compound, space group, system, expt., functional, remark, result
ordered Ge0.4Sn0.6S0.8Se1.2, "P3m1, trigonal", -, -, rVV10, -, compression modulus 36 GPa
BaB2SiO6, "R-3, rhombohedral", -, -, DFT-r2SCAN, without LO-TO splitting, highest-frequency Γ mode without LO–TO splitting 1251 cm^-1
intermetallic NbVRe2, "Fm-3m, cubic", -, -, DFT-HSE06, -, lowest optical phonon frequency at Γ (imaginary shown as negative) 182.3 cm^-1
lithium oxide, "P4_2/mnm, tetragonal", [100] axis strained uniaxially by -0.75%, -, DFT-r2SCAN, -, ΔE vs. the undeformed cell -0.147 meV/atom; uniaxial normal stress (compression negative) 0.177 GPa
intermetallic NbCu5, "Cmmm, orthorhombic", -, -, DFT-PBEsol, without LO-TO splitting, highest-frequency Γ mode without LO–TO splitting 255 cm^-1
intermetallic Ti4NiAu, "P4/mmm, tetragonal", -, -, PET-OMat-S (machine-learned potential), without LO-TO splitting, highest-frequency Γ mode without LO–TO splitting 308 cm^-1
intermetallic Ti4WGa3, "P4/mmm, tetragonal", -, -, DFT-r2SCAN, -, formation energy from the elements -0.40 eV atom⁻¹
Cr4Ru, I4/m, +1% biaxial strain in the (001) plane, -, DFT-HSE06, -, density of states within about 0.2 eV of the Fermi energy 0.759 states/eV per atom; ΔE vs. the undeformed cell 4.523 meV/atom; average in-plane stress (tensile positive) 5.894 GPa
Ga2AlBP4, "R3m, rhombohedral", -, -, rMS-RPBEl, -, formation energy from the elements -0.29 eV atom⁻¹
strontium copper silicide (SrCuSi), "P-6m2, hexagonal", -, -, DFT-PBEsol, -, phonon-limited in-plane resistivity ρab at 300 K 12.94 μΩ-cm; c-axis electron-phonon resistivity at 300 K 129.4 μΩ-cm; electron-phonon coupling constant λ 0.378; electron mean free path λ (300 K) 7.663 nm
half-Heusler NbRuSb, "F-43m, cubic", "(001) biaxial strain, ε = -3.6%", -, PBEsol on HSE06 bands+SOC, -, directionally averaged hole mobility at 300 K 114.8 cm²/Vs; hole mobility at 300 K averaged over directions in the strained plane 86.52 cm²/Vs; hole mobility μh normal to the plane of strain at 300 K 171.4 cm²/Vs
KIBr2, "P6_3/mmc, hexagonal", -, -, rev-vdW-DF2, without LO-TO splitting, highest-frequency Γ mode without LO–TO splitting 200 cm^-1
K4H2ClBr, "P2/m, monoclinic", at a pressure of 8 GPa, -, GW (G0W0@r²SCAN), -, computed electronic band gap 7.31 eV
ordered GaP0.2As0.8, "I-4, tetragonal", -, -, DFT-PBEsol, doubtful, static k value 15.2
Mg3VO4, P2/c, -2.4% biaxial strain in the (100) plane, -, mTASK, -, net magnetization 0.00 Bohr magnetons per atom
zirconium niobium ruthenium nitride (ZrNbRuN3), "P6_322, hexagonal", -, -, MACE-MPA-0 (machine-learned potential), -, compression modulus 288 GPa
6H-SiC, P63mc, +3% biaxial strain in the (11-20) plane, "unstrained SiC (6H, P63mc): electronic permittivity 6.52, refractive index 2.6 (visible range)", DFT-r2SCAN, -, lowest optical phonon frequency at Γ (imaginary shown as negative) 142.9 cm^-1; average high-frequency dielectric constant 6.779; long-wavelength refractive index n∞ averaged over polarisation directions 2.604
ordered AlP0.5Sb0.5, "R3m, rhombohedral", at a pressure of 1 GPa, -, PBE0-1/3, -, computed electronic band gap 2.05 eV
indium gallium aluminum nitride (In2GaAl3N6), "P31m, trigonal", -, -, GW (G0W0@PBEsol), -, computed minimum direct energy gap 2.656 eV
ordered Cd0.75Hg0.25Se0.25Te0.75, "R3m, rhombohedral", -, -, PET-OMAD-S (machine-learned potential), -, compression modulus 42 GPa
ordered Ge0.5Si2.5N4, "F-43m, cubic", [111] axis strained uniaxially by -0.8%, -, DFT-HSE06, -, average volume per atom 8.4 Å3/atom
ferroelectric lithium tantalate, -, "(10-10) biaxial strain, ε = -1.6%", "unstrained LiTaO3 (R3c): band gap 4.53 eV (powder, diffuse reflectance)", DFT-HSE06, -, computed electronic band gap 5.45 eV
ordered Ba2PI0.5Br0.5, "P2/m, monoclinic", -, -, r²SCAN+D4, -, static k value 12.8
BaSrAl2Ga2O8, P-3, +0.5% biaxial strain in the (0001) plane, -, WC, -, average volume per atom 14.2 Å3/atom
ordered Mg0.75Cd0.125Zn0.125Se, "P4/mmm, tetragonal", at the lattice parameters of Mg6CdZnS8, -, DFT-r2SCAN, doubtful, density of states within about 0.4 eV of the Fermi energy 0.037 states/eV per atom
BeAl2SiN4, "I-42m, tetragonal", -, -, sX-LDA, -, computed electronic band gap 4.45 eV
bismuth oxyselenide, "I4/mmm, tetragonal", -, "a = 3.88, c = 12.16 Å (tetragonal layered)", DFT-HSE06, -, unit-cell edge length a 3.876 Å; lattice parameter c 12.24 Å; calculated density 9.552 g/cm3; average nearest-neighbor distance 2.503 Å; shortest bond length from O to its first coordination sphere 2.308 Å; longest O–neighbour distance in the first coordination sphere 2.308 Å
ordered Mg0.5Hg0.5O, "R-3m, rhombohedral", -, -, TM, doubtful, electron effective mass m* 0.45 m_0
α-quartz GeO2, P3121, +1.5% biaxial strain in the (0001) plane, "unstrained GeO2 (P42/mnm): electronic permittivity 4.1 (in the basal plane); unstrained GeO2 (crystalline, 4-coordinated Ge, P3121): refractive index 1.708 (at 589 nm, mean over crystal directions if anisotropic); unstrained GeO2 (hexagonal, P3121): size of the birefringence 0.04", DFT-PBEsol, -, lowest optical phonon frequency at Γ (imaginary shown as negative) 109.0 cm^-1; average high-frequency dielectric constant 3.163; long-wavelength refractive index n∞ averaged over polarisation directions 1.779; double refraction (ne − no) 0.024
Cd3Ga3Sb3Se2S, "Cm, monoclinic", -, -, DFT-r2SCAN, -, harmonic mean of the directional hole effective masses 0.109 m_0; frequency of the highest optical mode at Γ in the computed cell 294.9 cm^-1; formation energy referenced to the R3m phases of CdGaSbSe and CdGaSbS -0.185 meV/atom
intermetallic MnRuPtAl, "F-43m, cubic", -, -, DFT-PBEsol, -, calculated density 11.58 g/cm3; average nearest-neighbor distance 2.601 Å; unit-cell edge length a 6.007 Å; average Pt-site bond length (8 nearest neighbors) 2.601 Å
zinc aluminum tin nitride (ZnAl2SnN4), "Pm, monoclinic", -, -, GW (G0W0@r²SCAN), -, computed minimum direct energy gap 2.395 eV